Gadox (Gd₂O₂S); PBEsol+U; maximum spin magnetic moment on a single atom 6.851 μB; vs expt.: ordered moment = 6.78 μB (powder, for Gd, 1.8 K, magnetisation plateau above 12 T)